crystal & space group & system & functional & remark & result & expt. \\
\hline
GaNSc$_{2}$Zr & No. 123 & - & DFT-PBEsol & - & density of states within about 0.2 eV of the Fermi level 0.463 states/eV per atom; shear modulus (Hill average) 91.13 GPa; Young's modulus (Hill average) 222.5 GPa; elastic constant C11 266.9 GPa; elastic constant C12 54.03 GPa; elastic constant C13 63.16 GPa & - \\
C$_{2}$SSiV$_{4}$ & No. 187 & at the lattice parameters of Ti$_{4}$SiC$_{2}$S & DFT-r2SCAN & - & density of states within about 0.2 eV of the Fermi level 0.777 states/eV per atom & - \\
CaCuRuSi$_{2}$ & No. 119 & - & DFT-PBEsol & - & density of states within about 0.2 eV of the Fermi level 0.545 states/eV per atom; shear modulus (Hill average) 61.34 GPa; Young's modulus (Hill average) 157.1 GPa; elastic constant C11 185.2 GPa; elastic constant C12 71.32 GPa; elastic constant C13 93.34 GPa & - \\
Te$_{2}$Ti$_{3}$ & No. 139 & - & optPBE-vdW & - & density of states within about 0.2 eV of the Fermi level 0.904 states/eV per atom; shear modulus (Hill average) 27.01 GPa; Young's modulus (Hill average) 66.76 GPa; elastic constant C11 136.6 GPa; elastic constant C12 57.95 GPa; elastic constant C13 9.30 GPa & - \\
ScCo2Sn & Fm-3m & - & r2SCAN+SOC & - & density of states within about 0.2 eV of the Fermi level 0.427 states/eV per atom; largest spin moment on one atom 0.894 μB; largest orbital moment on one atom, in size 0.027 μB & ordered moment = 0.55 μB (for Co, magnetization at 5 K) \\
ZrIrCu & Cmcm & - & DFT-PBEsol & - & density of states within about 0.2 eV of the Fermi level 0.581 states/eV per atom & - \\
TaRu2 & P-6m2 & - & DFT (LDA) & - & density of states within about 0.2 eV of the Fermi level 0.999 states/eV per atom & - \\
CuTe$_{2}$ (copper ditelluride) & No. 58 & - & HISS & - & density of states within about 0.2 eV of the Fermi level 0.428 states/eV per atom & - \\
OSc$_{3}$Y & No. 221 & at a pressure of 0.5 GPa & AM05 & - & density of states within about 0.2 eV of the Fermi level 1.468 states/eV per atom & - \\
C$_{2}$Si$_{2}$Ti$_{3}$V & No. 6 & - & DFT-r2SCAN & doubtful: the average over energy may be far from the value at the Fermi level itself, and can even change the other way & density of states within about 0.2 eV of the Fermi level 0.543 states/eV per atom & - \\
ZrPdAuSn & F-43m & - & AM05 & - & density of states within about 0.2 eV of the Fermi level 0.399 states/eV per atom; mean Fermi velocity 6.158 10⁵ m/s & - \\
ordered Ga$_{1.5}$Al$_{0.5}$NAs & No. 25 & - & TASK & - & density of states within about 0.2 eV of the Fermi level 0.055 states/eV per atom & - \\